{"compound": "hexagonal SnGe", "space_group": "P63mc", "system": "P atom occupying a Ge lattice site, doped with 12.5% phosphorus", "method": "r²SCAN+rVV10", "theoretical gap between the highest occupied and lowest unoccupied levels [eV]": 0.000}
{"compound": "cubic PbLi3", "space_group": "Fm-3m", "method": "DFT-PBE", "DOS near EF (about ±0.4 eV) [states/eV per atom]": 0.331}
{"compound": "rhombohedral CdCl2", "space_group": "R-3m", "system": "free-standing 2D crystal, layer number N = 1", "method": "r²SCAN+D3(BJ)", "remark": "doubtful: it includes the strain energy of another functional's geometry", "ΔHf [eV/atom]": -1.35}
{"compound": "cubic LuH2", "method": "DFT-PBE", "atomic volume [Å^3/atom]": 10.5, "experimental value": "volume = 10.62 Å³/atom (diffraction)"}
{"compound": "monoclinic Ni4Pt", "space_group": "C2/m", "method": "EAM (force field)", "lowest zone-centre optic mode frequency (negative when imaginary) [cm^-1]": 102.8}
{"compound": "monoclinic VSeO4", "space_group": "P21/c", "system": "neutral Se monovacancy, cell size N_atoms = 48", "method": "HSEsol", "remark": "doubtful", "theoretical widest gap in the density of states around EF [eV]": 1.817}
{"compound": "wurtzite GaSb", "space_group": "P63mc", "system": "(10-10) surface, 14.9 Å film", "method": "PBE+D3(BJ)", "ionisation energy [eV]": 4.30, "experimental value": "GaSb (F-43m): ionisation energy = 4.76 eV"}
{"compound": "rhombohedral Ni2ScLuSb2", "space_group": "R3m", "method": "DFT-PBE", "remark": "doubtful: the gap is so narrow that the bands may be inverted", "electron effective mass m* [m_e]": 0.77}
{"compound": "tetragonal VAlO4 (100) surface", "space_group": "I-4m2", "system": "t_film = 7.4 Å", "method": "DFT-PBE", "E_vac − E_CBM [eV]": 6.66}
{"compound": "monoclinic NbTaZr2Hf2N6", "space_group": "C2", "method": "SevenNet-0 (machine-learned potential)", "ΔHf [eV/atom]": -1.50}
{"compound": "orthorhombic NiCo2Si6 (100) surface", "space_group": "Immm", "system": "t_film = 3.8 Å", "method": "PET-MAD-S 1.6 (machine-learned potential)", "specific surface energy [J/m^2]": 1.75}
{"compound": "FeRh", "system": "(110) film, about 10 Å thick, with Al for the outermost Fe", "method": "DFT-PBEsol", "mean NN distance [Å]": 2.542, "height difference Δz between the highest and lowest atoms [Å]": 8.523, "distance from a substituted site to the nearest host atom in the film [Å]": 2.579}
{"compound": "tetragonal Pd2LaSi2 (100) surface", "space_group": "I4/mmm", "system": "t_film = 8.6 Å", "method": "DFT-PBE", "E_vac − EF [eV]": 3.94}
{"compound": "monoclinic BiAsO4", "space_group": "P21/c", "system": "neutral H interstitial, cell size N_atoms = 24", "method": "mBJ", "total magnetic moment per cell [μ_B]": 1, "maximum local spin moment [μ_B]": 0.287}
{"compound": "orthorhombic Ti4La2NaKO12", "space_group": "Imm2", "method": "SCAN", "remark": "doubtful", "electron effective mass m* [m_e]": 0.97}
{"compound": "cubic Cu3N", "method": "DFT (r2SCAN)", "length of lattice vector a [Å]": 3.796, "experimental value": "a = 3.815 Å (D0_9)"}
{"compound": "Ga3PSb2", "space_group": "Imm2", "system": "(100) surface, 8.3 Å film", "method": "DFT (r2SCAN)", "specific surface energy [J/m^2]": 0.59}
{"compound": "trigonal PbSn2SeTe2 (11-20) surface", "space_group": "P3m1", "system": "t_film = 8.8 Å", "method": "rSCAN", "ionisation energy [eV]": 4.71}
{"compound": "rhombohedral Y2LaH6F3", "space_group": "R-3m", "method": "DFT (r2SCAN)", "electron effective mass m* [m_e]": 0.36}
{"compound": "fluorite-type Al2Pt (110) surface", "system": "t_film = 6.3 Å", "method": "optB86b-vdW", "remark": "doubtful: it includes the strain energy of another functional's geometry", "specific surface energy [J/m^2]": 1.60}
{"compound": "SnPt3S4Se4", "space_group": "P2/m", "method": "rVV10", "length of lattice vector a [Å]": 6.482, "b-axis lattice constant [Å]": 3.744, "c-axis lattice parameter [Å]": 10.74, "lattice angle β of the conventional cell [deg]": 90.36}
{"compound": "wurtzite ZnS (11-20) surface", "space_group": "P63mc", "system": "t_film = 3.8 Å", "method": "PET-OMat-S+D3(BJ) (machine-learned potential)", "specific surface energy [J/m^2]": 0.55}
{"compound": "orthorhombic MoWTe4", "space_group": "Pmma", "system": "free-standing 2D crystal, thickness of 2 layers", "method": "revTPSS", "theoretical Eg (direct) [eV]": 1.026}
{"compound": "monoclinic BiSbS3", "space_group": "P21/m", "method": "SevenNet-0+D3(BJ) (machine-learned potential)", "atomic volume [Å^3/atom]": 24.3}